First-principles data

vdW-DF-C09 gives Cu2 Rh1 (P-3m1) an average volume per atom of 12.3 A^3/atom.
GFN1-xTB (tight binding) gives delta′-Ti2N (I41/amd) (+2% biaxial strain in the (001) plane) an average volume per atom of 12.4 A^3/atom. Experiment gives unstrained Ti2N (I41/amd) a volume of 12.58 Å³/atom (diffraction).